Calculated properties

rhombohedral Sb (space group R-3m) was studied in WC (remark: doubtful), where its DOS within ~0.4 eV of E_F equals 0.163 states/eV per atom. Within PBEsol, Hf2SnGeO8 (space group Cmmm, No. 65) (-0.5% biaxial strain in the (001) plane) is found to have a lowest optical phonon frequency at Γ (imaginary shown as negative) of 78.20 cm-1, an average high-frequency dielectric constant of 4.603 and a zero-frequency electronic refractive index (directional average) of 2.145. L12 Ag3Au (on the lattice of Ag3In) was studied in WC (remark: without LO-TO splitting), where its maximum zone-center phonon frequency (no LO-TO splitting) equals 159 cm-1. Within r2SCAN+SOC, Na3VO4 (space group I-42m, No. 121) is found to have a cell volume per atom of 14.7 Å³/atom. Within PET-MAD-S 1.6 (machine-learned potential), GeHgSTe (space group P4/mmm, No. 123) is found to have a bulk modulus of 61 GPa. stannite Cu2ZnGeSe4 (space group I-42m, No. 121) (at 4 GPa) was studied in mBJ, where its computed energy gap equals 0.44 eV. In experiments on Cu2ZnGeSe4 (I-4) at ambient pressure, the band gap is 1.38 eV (powder, diffuse reflectance). InGa3Sb4 (space group Pmm2, No. 25) was studied in PET-OMAD-S (machine-learned potential), where its cell volume per atom equals 30.0 Å³/atom. Within PBEsol, Ag2AsO3F (space group C2/c, No. 15) (remark: without LO-TO splitting) is found to have a maximum zone-center phonon frequency (no LO-TO splitting) of 788 cm-1.